The (11-2) surface of Fe5SiN6 [C2] was studied in r2SCAN, where its specific surface energy equals 1.5 J m⁻².

Within r2SCAN+rVV10, Ti3Cu2ZnGa6 [#123] is found to have a net magnetic moment μ of 0.0 Bohr magnetons per atom.

a FeGa5(110) slab [#140] was studied in r2SCAN, where its specific surface energy equals 0.8 J m⁻².

Within r2SCAN+rVV10, RbGaTe2 [#122] is found to have a volume per atom of 37 Å³ per atom.

Within HSE06, LuIn3O6 [#1] is found to have a calculated band gap of 3.2 eV.

When YCo3 (R-3m) is measured, the ordered moment is 0.8 μB (single crystal, for Co, polarised neutron diffraction) and the saturation moment per atom is 0.38 μB (crystalline, average Co moment). YCo3 [#166] was studied in r2SCAN, where its maximum local magnetic moment equals 1.87 μB, its saturation magnetisation μ_0M_s equals 0.80 T, its absolute value of the spin polarization at EF equals 51 % and its energy by which FM order is favored over the best competing order equals 62 meV per magnetic atom.

Experiment gives SeO2 (P42/mbc) a formation enthalpy of -0.77853 eV/atom (298 K). Within r2SCAN+rVV10, SeO2 [#87] is found to have a formation energy from the elements of -0.7 eV atom⁻¹.

Li4Ag5CuCd4In8Ga2S24 [P-4] was studied in r2SCAN, where its net magnetic moment μ equals 0.0 Bohr magnetons per atom.

Measurements on NaCrO2 (R-3m) find a formation enthalpy of -876.5 kJ/mol (hexagonal, 298 K). Within HSE06, O3-NaCrO2 [#166] is found to have a formation energy from the elements of -2.2 eV atom⁻¹.

Within an optimally tuned hybrid with spin-orbit coupling, Hf3SiO8 [#121] is found to have a calculated band gap of 7.1 eV.

ZnGa2SnN4 [Cmc21] was studied in r2SCAN, where its bulk modulus B0 equals 174 GPa.

wurtzite BeTe was studied in r2SCAN, without spin-orbit coupling, averaged at 300 K, over all directions, where its avg. mh* equals 0.60 m0.

Within r2SCAN+U, Li5CuCo3Si3O12 [Pc] is found to have a formation energy from the elements of -2.3 eV atom⁻¹.

Within r2SCANh, Ra3Ge4Se [#140] is found to have a formation energy from the elements of -1.0 eV atom⁻¹.

Within r2SCAN, B5CN4 [#51] is found to have a net magnetic moment μ of 0.0 Bohr magnetons per atom.

Within a hybrid's calculation of manganese's light (HSE06 ΔSCF on r2SCAN+U's structure, scaled to measurement), Sr3Zn3Te2O12 [#230] is found to have a luminescence energy of divalent manganese of 2.32 eV.

Within r2SCAN, NbRh4Te [I4/mmm] is found to have a density ρ of 9.71 g/cc, an E_hull (compound itself excluded from the hull) of -37 meV atom⁻¹, a cohesive energy of 5.63 eV atom⁻¹ and a density of states at the Fermi energy of 0.54 per eV per atom.

In the lab, TiNb2O7 (monoclinic, C2/m) shows a density of 4.34 g/cm³. Within r2SCAN, TiNb2O7 [P-1] is found to have a density ρ of 4.30 g/cc, an E_hull (compound itself excluded from the hull) of 6 meV atom⁻¹ and a cohesive energy of 6.76 eV atom⁻¹.

Within the RPA on formation and cohesion (on r2SCAN's orbitals), AgNbO3 [#148] is found to have a RPA energy of formation ΔEf of -1.99 eV atom⁻¹ and a RPA cohesive energy of 5.40 eV atom⁻¹.

Measurements on V2O5 (Pmmn) find a formation enthalpy of -1600 kJ/mol, or -2.3 eV/atom (298 K). V2O5 [#84] was studied in r2SCAN+D4, where its formation energy from the elements equals -2.5 eV atom⁻¹.

Within r2SCAN, CsZr6C4Bi3 [#166] is found to have a surface energy for the energetically favored orientation and termination of 0.11 J m⁻² and a work function Φ for the most stable facet and termination of 1.40 eV.

Within the study of adsorption in HSE06+D4 (starting from r2SCAN's structures), a GaVF5(001) slab [#15] (slab: large) is found to have a ΔE_ads of H (HSE06-D4) of 0.48 eV.

TiSn4Ge3O12 [#122] was studied in r2SCAN, where its volume per atom equals 16 Å³ per atom.

Within r2SCAN, Na3CrO4 [#31] is found to have a formation energy from the elements of -2.0 eV atom⁻¹.

Li2Pt2B [#127] was studied in r2SCAN, where its formation energy from the elements equals -0.6 eV atom⁻¹.

Measurements on Co2HfSn (Fm-3m) find a density of 11.56 g/cm³ (AlCu2Mn type, X-ray density). Within r2SCAN, Heusler Co2HfSn is found to have a density ρ of 11.45 g/cc, an E_hull (compound itself excluded from the hull) of -59 meV atom⁻¹, a cohesive energy of 5.16 eV atom⁻¹ and a density of states at the Fermi energy of 0.18 per eV per atom.

Within r2SCAN+rVV10, SrTa2N4 [Cmcm] is found to have a net magnetic moment μ of 0.0 Bohr magnetons per atom.

a Li3TaSe4(100) slab [#215] was studied in r2SCAN+rVV10, where its ionisation energy equals 5.0 eV.

Within HSEsol, Ag16Cd7PtSi8Se24S8 [#8] is found to have a calculated band gap of 1.0 eV.

Ti6Mo9CuZnGe4C12 [P3] was studied in r2SCAN, where its shear modulus μ equals 128 GPa and its Young's modulus equals 325 GPa.

Within r2SCAN, NaSc2Ti4Nb4N11 [P63mc] is found to have a formation energy from the elements of -1.7 eV atom⁻¹.

HoRhBi [#189] was studied in r2SCAN, where its volume per atom equals 22 Å³ per atom.